Calculated properties

Task: estimate the MACE-MPA-0 (machine-learned potential) result for MoAl2 (space group Pmmn).
Answer: cell volume per atom 15.2 Å³/atom

Q: What does TM give for monoclinic Rb2TlInO4 (space group P2/m) (ε_biax = -1% in the (010) plane)?
A: The cell volume per atom is 16.0 Å³/atom.

Q: What does HISS+SOC give for tetragonal In4Ge2TeS (space group I-4)?
A: The cell volume per atom is 29.6 Å³/atom.

Task: estimate the HSE result for Ir4Ni (space group R-3m) (-3% biaxial strain in the (0001) plane).
Answer: cell volume per atom 12.8 Å³/atom

As measured, MgSiO3 (Pbca) has a volume of 10.41 Å³/atom (diffraction).
Task: estimate the PET-MAD-S 1.6 (machine-learned potential) result for HP-clinoenstatite MgSiO3.
Answer: cell volume per atom 10.1 Å³/atom

Task: estimate the GGA-PBEsol result for orthorhombic Ca2PdNiZn (space group Imm2) (at 10 gigapascals).
Answer: cell volume per atom 17.5 Å³/atom

Task: estimate the HSE result for tetragonal MoPtNi2 (space group I4/mmm).
Answer: cell volume per atom 12.7 Å³/atom

Q: What does optPBE-vdW give for Sc4Zn3Al (space group R-3m)?
A: The cell volume per atom is 19.0 Å³/atom.

Task: estimate the GGA-PBEsol result for trigonal SnGe6C (space group P3m1) (+2.25% uniaxial strain parallel to [0001]).
Answer: cell volume per atom 21.6 Å³/atom

Task: estimate the WC result for orthorhombic NbMo2Al9 (space group Fmmm).
Answer: cell volume per atom 15.2 Å³/atom

Q: What does r2SCAN+D3(BJ) give for monoclinic PoTeSe4 (space group C2)?
A: The cell volume per atom is 29.1 Å³/atom.

In experiments on unstrained SiC (8-layer polytype, P63mc), the volume is 10.34 Å³/atom (diffraction).
Task: estimate the GFN1-xTB (tight binding) result for 8H-SiC (space group P6_3mc) (ε_biax = -0.5% in the (0001) plane).
Answer: cell volume per atom 11.2 Å³/atom

Task: estimate the rVV10 result for trigonal ordered GeS1.25Te0.75 (space group P3m1).
Answer: cell volume per atom 23.8 Å³/atom

Q: What does DFT-LDA give for zinc blende CoN (-3% uniaxial strain parallel to [110])?
A: The cell volume per atom is 9.0 Å³/atom.

Q: What does N12 give for orthorhombic K4Cu4SeS3 (space group Imm2)?
A: The cell volume per atom is 21.9 Å³/atom.

Q: What does r²SCAN give for monoclinic Cu2Ga2SeTe3 (space group C2)?
A: The cell volume per atom is 25.9 Å³/atom.

Q: What does WC give for rhombohedral AlLaAg2 (space group R-3m)?
A: The cell volume per atom is 22.3 Å³/atom.

Task: estimate the CHGNet 0.3.0 (machine-learned potential) result for Fe5NiGa2 (space group I4/mmm).
Answer: cell volume per atom 11.9 Å³/atom

Q: What does DFT-LDA give for LaAg4In (space group F-43m)?
A: The cell volume per atom is 20.0 Å³/atom.

Q: What does r²SCAN give for trigonal NbTaSi2C4 (space group P3m1)?
A: The cell volume per atom is 12.3 Å³/atom.

Q: What does r²SCAN give for Al8P4As3Sb (space group P3m1) (-0.75% uniaxial strain along [11-20])?
A: The cell volume per atom is 22.3 Å³/atom.

Task: estimate the PET-OMAD-S (machine-learned potential) result for GaAlB2N4 (space group R3m).
Answer: cell volume per atom 8.3 Å³/atom

Q: What does SevenNet-l3i5+D3(BJ) (machine-learned potential) give for rhombohedral HgIn4As4S (space group R3m)?
A: The cell volume per atom is 28.2 Å³/atom.

Q: What does DFT-LDA give for orthorhombic Nb2Pd (space group Fmmm) (ε_biax = +1% in the (100) plane)?
A: The cell volume per atom is 16.1 Å³/atom.